First-principles data

When the (010) surface of MgCdSSe (Cm) (6.3 Å film) is calculated with HISS, the electron affinity is 3.2 eV.
When CrAsTe(001) surface (P2₁3) (film 6.3 angstroms in thickness) is calculated with HISS (remark: doubtful: the k-points may have missed a band edge, or a crossing of bands), the E_vac − E_VBM is 5.5 eV.
We ran optB88-vdW on the (100) surface of YRh2Zn4 (P42/mnm) (11.0 Å film) and found that its work function φ is 4.3 eV.
When the Si_As defect in RaNa₂As₂ (I4/mmm) (site fraction 1/18) is calculated with PET-MAD-S 1.6 (machine-learned potential), the substitution energy is 1.8 eV.
We ran rMS-RPBEl on Zn₂CuRu (P4/mmm) and found that its D(E) averaged from about 0.4 eV below to about 0.4 eV above E_F is 0.387 states/eV per atom.
When Rh₅Ru₄ (I4/mmm) is calculated with PET-OMAD-S (machine-learned potential), the average volume per atom is 13 Å³/atom.
We ran TASK on Sn substituting for Ge in La2Ir4GeAs3 (P-4m2) (1 in 4) and found that its D(E) averaged from about 0.4 eV below to about 0.4 eV above E_F is 0.486 states/eV per atom.
When MoCrC (Ima2) is calculated with DFT-LDA (remark: doubtful: it includes the strain energy of another functional's geometry), the formation energy per atom is 0.1 eV/atom.
We ran GGA-PBEsol on CdPb₃SSe₃(010) surface (Cm) (film 8.4 angstroms in thickness) and found that its E_vac − E_VBM is 4.8 eV.
When PtNiTi₄ (P4/mmm) is calculated with HSE06 hybrid DFT, the calculated energy gap is 0.0 eV.
We ran HSE06 hybrid DFT on NiCo₄Fe₃B₄ (Amm2) and found that its D(E) averaged from about 0.4 eV below to about 0.4 eV above E_F is 0.254 states/eV per atom, its spin polarization near the Fermi level is -10.40 % and its largest local magnetic moment (spin contribution) is 3.130 μ_B.
When Ag₂Ca₃Ba₂(001) surface (C2/m) (film 8.8 angstroms in thickness) is calculated with HSE06 hybrid DFT, the D(E) averaged from about 0.2 eV below to about 0.2 eV above E_F is 0.667 states/eV per atom.
When the (010) surface of Cd2HgZn2S5 (Cm) (7.9 Å film) is calculated with HSE06 hybrid DFT, the E_vac − E_VBM is 6.5 eV.
We ran N12 on the neutral V_Pd defect (8-fold site) in Pd₃ZrSc₂ (P4/mmm) (24-atom supercell) and found that its D(E) averaged from about 0.4 eV below to about 0.4 eV above E_F is 1.011 states/eV per atom.
We ran N12 on Sn₄AuPt(101) surface (P4/mmm) (film 11.4 angstroms in thickness) and found that its work function φ is 3.8 eV.
When Au at the Te position in hexagonal gallium telluride (1 out of 16) is calculated with rVV10, the substitution energy is 1.3 eV.
When BeSiP₂ (Pmn2₁) is calculated with PBEsol0, the average volume per atom is 16 Å³/atom.
We ran r2SCAN+rVV10 on the Fe_Sn defect in rock-salt SnSe (Fm3̄m) (site fraction 1/16) (remark: doubtful: the cells may differ in a second way, such as a distortion that only some of them made, so their differences needn't come from the stated change) and found that its substitution energy is 1.2 eV.
When AlCu₄Ni₂ (R3m) is calculated with EAM (force field), the K_0 is 98 GPa.
When a (100)-cut slab of GaZn₂AgS₄ (t_film ≈ 11 Å, surface ∥ parent {110}_tet) is calculated with r2SCAN meta-GGA, the E_vac − E_VBM is 6.4 eV.
When the neutral Fᵢ defect in AlHgCsF₆ (P312) (27-atom supercell) is calculated with r2SCAN meta-GGA, the total spin moment per cell is 1 μ_B and the largest local magnetic moment (spin contribution) is 0.380 μ_B.
We ran GGA-PBEsol on Mo₄W₅(100) surface (C2/m) (film 18.9 angstroms in thickness) and found that its work function φ is 4.2 eV.
When the (10-10) surface of CsCaI3 (R-3c) (5.0 Å film) is calculated with r2SCAN meta-GGA, the E_vac − E_VBM is 6.7 eV.
We ran HSE06 hybrid DFT on a neutral Zr interstitial in Zr5Sn3N (P63/mcm) (36-atom cell, from the pure elements) (remark: doubtful: it includes the strain energy of another functional's geometry) and found that its defect formation enthalpy ΔH_f is 5.1 eV.
We ran vdW-DF-cx on SnZnAg₂S₄ (I4̄2m) and found that its Voigt–Reuss–Hill shear modulus is 16.15 GPa, its polycrystalline Young's modulus (Hill) is 44.63 GPa, its C11 is 69.88 GPa, its C12 is 54.99 GPa, its C13 is 58.23 GPa and its C33 is 90.54 GPa.
We ran GGA-PBEsol on BiSc₃Te₂(001) surface (Immm) (film 12.4 angstroms in thickness) and found that its D(E) averaged from about 0.2 eV below to about 0.2 eV above E_F is 0.779 states/eV per atom.
We ran r2SCAN meta-GGA on Hf3Zr6N (Cmc21) and found that its D(E) averaged from about 0.4 eV below to about 0.4 eV above E_F is 0.735 states/eV per atom.
When a neutral N interstitial in ScCu4Al (F-43m) (24-atom cell, from the pure elements) is calculated with r2SCAN meta-GGA, the defect formation enthalpy ΔH_f is 0.3 eV.
We ran GGA-PBEsol on the Si_Bi defect in BiAuCa (Cmc2₁) (site fraction 1/8) and found that its D(E) averaged from about 0.4 eV below to about 0.4 eV above E_F is 0.149 states/eV per atom.
When Co₂CaBP (I4mm) is calculated with SevenNet-l3i5 (machine-learned potential) (remark: without LO-TO splitting), the maximum zone-center phonon frequency (no LO-TO splitting) is 539 1/cm.
When In₂RhMg(001) surface (Cmcm) (film 8.4 angstroms in thickness) is calculated with HSEsol, the work function φ is 3.8 eV.
Experimentally, undoped TeO3 (R-3c) has a band gap of 3.1 eV (reanalysis of a published diffuse reflectance spectrum). We ran HSE06 hybrid DFT on Au at the Te position in beta-tellurium trioxide (25% Au doping) and found that its calculated largest energy gap near the Fermi level is 1.852 eV, its calculated gap between the highest occupied and lowest unoccupied levels is 0.000 eV, its total spin moment per cell is 1 μ_B and its largest local magnetic moment (spin contribution) is 0.121 μ_B.